DFT results

With PBEsol, we obtain for a (100)-oriented surface of tetragonal In3AsSb2 [I-4m2] (film thickness 9.1 Å) a calculated band gap of 0.60 eV.

Calculations on rhombohedral scandium indium fluoride ScInF6 [R-3] with HSEsol yield a calculated band gap of 8.24 eV.

With r2SCAN, we obtain for a (110)-oriented surface of orthorhombic Pd-Sn compound PdSn4 [Ccce] (film thickness 11.2 Å) a calculated band gap of 0.00 eV.

Calculations on a freestanding sheet of Bi2As2S3Te3 with LDA yield a calculated band gap of 0.56 eV.

With HSE06, we obtain for a freestanding sheet of orthorhombic Bi4O4Cl3Br [Amm2] (1L) a calculated band gap of 3.62 eV.

With r2SCAN, we obtain for the (010) surface of CaPtGa [Pnma] (4.4 Å film) a calculated band gap of 0.00 eV.

Measurements on bulk ZnTiO3 (R-3) find a band gap of 3.1 eV. Calculations on a (0001)-oriented surface of hexagonal ZnTiO3 (film thickness 13.8 Å) with HSEsol yield a calculated band gap of 4.80 eV.

Calculations on a freestanding sheet of orthorhombic InOCl [Pmmn] (1L) with PBEsol+D3 yield a calculated band gap of 2.63 eV.

As measured, bulk LiBr (Fm-3m) has a band gap of 7.9 eV. With HSE06@PBE, we obtain for a (001)-oriented surface of B1 LiBr (film thickness 10.8 Å) a calculated band gap of 6.06 eV.

Calculations on cubic ReSTe [F-43m] with PBEsol (remark: doubtful: the gap is so narrow that the bands may be crossed or inverted) yield a calculated band gap of 0.08 eV.

In the lab, Mg0.25Zn0.75O (alloy, P63mc) shows a band gap of 3.83 eV (film, optical absorption). With PBEsol, we obtain for a (11-20)-oriented surface of trigonal ordered Mg0.25Zn0.75O [P3m1] (film thickness 4.9 Å) a calculated band gap of 1.88 eV.

Experiment gives AgCl (Fm-3m) a band gap of 3.2 eV (indirect). With PBE+D3(BJ), we obtain for B1 AgCl a calculated band gap of 0.90 eV.

Calculations on CaBe2As2 [C2/m] with PBE yield a calculated band gap of 0.67 eV.

With r2SCAN+D4, we obtain for trigonal gallium aluminum arsenide GaAl2As3 [P3m1] a calculated band gap of 1.61 eV.

With PBE, we obtain for rhombohedral In8P3NAs4 [R3m] a calculated band gap of 0.00 eV.

As measured, Ba2ZrTiO6 (alloy, Pm-3m) has a band gap of 3.3 eV (diffuse reflectance). Calculations on tetragonal barium zirconium titanium oxide Ba2ZrTiO6 [P4/mmm] with PBEsol yield a calculated band gap of 2.29 eV.

With PBE, we obtain for monoclinic hafnium zirconium titanium oxide HfZr2TiO8 [Pm] a calculated band gap of 3.40 eV.

Calculations on the (010) surface of VW3 [Cmmm] (8.9 Å film) with PBEsol yield a calculated band gap of 0.00 eV.

Calculations on triclinic Ge2SnSiO8 [P1] with r2SCAN+D3(BJ) yield a calculated band gap of 3.53 eV.

Calculations on a (100)-oriented surface of monoclinic Sn6Ge3PbSi2 [C2] (film thickness 6.6 Å) with RPBE yield a calculated band gap of 0.00 eV.

Calculations on orthorhombic Ca12Bi2PSb3O3 [Fmm2] with HSE06 yield a calculated band gap of 1.57 eV.

Experimentally, ThOS (P4/nmm) has a band gap of 2.22 eV (single crystal, single-crystal optical absorption). With PBEsol, we obtain for tetragonal ThOS [P4/nmm] a calculated band gap of 0.91 eV.

When SnSSe (alloy, P-3m1) is measured, the band gap is 1.59 eV (nanostructure, diffuse reflectance). With LDA, we obtain for Janus SnSSe [P3m1] a calculated band gap of 0.59 eV.

With HSE06@PBE, we obtain for monoclinic ordered In0.5Al0.5Se [Cm] a calculated band gap of 1.79 eV.

With r2SCAN, we obtain for a thin film exposing the (001) face of ordered W0.5Mo0.5 (~10 Å slab cut parallel to the {211} planes of the cubic parent structure) a calculated band gap of 0.00 eV.

With HSEsol, we obtain for scheelite-type AgReO4 a calculated band gap of 3.05 eV.

Calculations on a (100)-oriented surface of tetragonal ordered Ga0.2Al0.8As [I-4] (film thickness 4.5 Å) with PBEsol (remark: doubtful: the gap is so narrow that the bands may be crossed or inverted) yield a calculated band gap of 0.05 eV.

With rev-vdW-DF2, we obtain for rhombohedral GeSb2Se4 [R3m] a calculated band gap of 0.27 eV.

Calculations on a (010)-oriented surface of orthorhombic Pd-Au-Sn compound PdAuSn8 [C222] (film thickness 5.9 Å) with r2SCAN yield a calculated band gap of 0.00 eV.

In the lab, LiCuS (phase not stated) shows an optical gap of 2.0 eV (indirect transition assumed, sputtered film, optical transmission and reflection). With HSE06+D4, we obtain for tetragonal lithium copper sulfide LiCuS [P42/mmc] a calculated band gap of 1.82 eV.

When GeS (Pnma) is measured, the band gap is 1.6 eV (nanostructure, 60 layers, absorption edge). With PBE0@PBE, we obtain for a freestanding sheet of rhombohedral GeS [R3m] (number of layers: 3) a calculated band gap of 1.95 eV.

With HSE06@PBE, we obtain for trigonal CsKGeF6 [P3m1] a calculated band gap of 8.34 eV.